First-principles data

Formula & Symmetry & System & experiment & Method & Remark & Result \\
\hline
FeBiO$_4$ & No. 109 & (110) surface, film thickness 7.3 Å & - & PBEsol & - & EA 5.59 eV \\
VRuAg$_2$ & No. 129 & - & - & r²SCAN & - & unit cell dimension a 2.945 Å; unit-cell parameter c 14.25 Å; density 9.878 g cm⁻³; average nearest-neighbor distance 2.669 Å; minimum nearest-neighbour distance 2.458 Å \\
chalcopyrite ZnSiP$_2$ & No. 122 & antimony incorporated on the zinc sublattice (Sb$_\text{Zn}$), site fraction 1/10 & - & PBEsol & doubtful & net spin magnetisation per cell 0.216 μ_B; largest single-site spin moment (m$_{max}$) 0.021 μ_B \\
Sn4S5SeTe2 & Pm & As substituting for S (site 5 of 5), 1 in 10 & - & rVV10 & - & substitution energy 0.89 eV \\
HfZr$_2$TaS$_8$ & No. 12 & - & - & HSE06+D3(BJ) & - & N(E) within ~0.4 eV of E$_F$ 0.217 states/eV per atom \\
RbO$_4$Br & No. 62 & (100) surface, film thickness 4.7 Å & - & PBEsol+D3(BJ) & - & EA 3.35 eV \\
InGaAl₃Sb₅ & Cm & - & - & r²SCAN & - & hole effective mass m$_h$* harmonically averaged over directions 0.163 m0 \\
HfCr$_2$Al$_5$ & No. 12 & - & - & r2SCAN+SOC & - & N(E) within ~0.4 eV of E$_F$ 0.584 states/eV per atom \\
ScCu$_4$Al & No. 216 & gallium incorporated on the aluminum sublattice (Ga$_\text{Al}$), site fraction 1/4 & - & GAM & - & substitution energy -0.33 eV \\
zincblende HgS & - & manganese incorporated on the mercury sublattice (Mn$_\text{Hg}$), site fraction 1/16 & HgS (F-43m): optical gap 0.54 eV (film, absorption edge from transmission and reflection) & HSE06 & - & calculated largest spacing between adjacent energy levels near the Fermi level 0.444 eV; calculated occupied-unoccupied gap 0.444 eV; net spin magnetisation per cell 5 μ_B; largest single-site spin moment (m$_{max}$) 4.439 μ_B \\
ScHf$_3$Al$_8$ & No. 156 & - & - & AM05 & - & N(E) within ~0.4 eV of E$_F$ 0.420 states/eV per atom \\
In$_2$Al$_3$As$_5$ & No. 8 & neutral aluminum-on-arsenic antisite defect (Al$_\text{As}$) (site 3 of 5), supercell of 30 atoms & - & LDA & doubtful: the moment doesn't fit the electron count, so bands are partly filled on this k-mesh & net spin magnetisation per cell 0.503 μ_B; largest single-site spin moment (m$_{max}$) 0.164 μ_B \\
Ca2N2I & C2/c & (010) surface, 8.1 Å film & - & PBEsol & - & EA 2.62 eV \\
SrCaMgP$_2$ & No. 36 & - & - & r²SCAN & - & hole effective mass m$_h$* harmonically averaged over directions 0.515 m0; isotropic shear modulus μ (Hill approximation) 33.50 GPa; Hill-averaged Young's modulus 81.87 GPa; ν$_{VRH}$ 0.222; longitudinal wave velocity of the polycrystalline aggregate 5.736 km s⁻¹; transverse sound velocity v$_t$ of the polycrystalline aggregate 3.429 km s⁻¹ \\
FeAuSb$_4$ & No. 14 & (001) surface, film thickness 12.9 Å & - & LDA & - & N(E) within ~0.2 eV of E$_F$ 0.489 states/eV per atom \\
CaZn$_4$Si$_3$ & No. 123 & - & - & PBEsol & - & bulk elastic modulus 80 GPa \\
Zn$_5$SeTe$_4$ & No. 119 & (100) surface, film thickness 8.5 Å & - & HISS & - & EA 3.21 eV \\
Mg$_2$Cd$_3$STe$_4$ & No. 8 & - & - & vdW-DF2 & - & conduction-band effective mass 0.11 m0 \\
PtS$_2$ & No. 61 & - & PtS2 (P-3m1): band gap 0.95 eV & LDA & - & calculated energy gap 0.87 eV \\
Ti$_8$N$_3$O$_2$ & No. 12 & - & - & PBEsol & - & V/N 11.2 Å³ per atom \\
Cs2GeCl4Br2 & I4/mmm & - & - & HSE06 & - & heat of formation -1.42 eV per atom \\
NaBaIrH$_6$ & No. 216 & - & - & PBEsol+SOC & - & calculated largest spacing between adjacent energy levels near the Fermi level 2.796 eV; calculated occupied-unoccupied gap 2.796 eV \\
Hf$_3$Zr$_2$C$_2$N$_3$ & No. 107 & neutral carbon vacancy (V$_\text{C}$) (next to 5 Hf and 1 Zr), supercell of 50 atoms & - & r2SCAN+SOC & - & N(E) within ~0.4 eV of E$_F$ 0.252 states/eV per atom \\
UOs$_3$B$_2$ & No. 191 & - & - & PBEsol & - & N(E) within ~0.4 eV of E$_F$ 0.786 states/eV per atom; spin polarization around the Fermi energy 23.27 %; largest single-site spin moment (m$_{max}$) 1.138 μ_B \\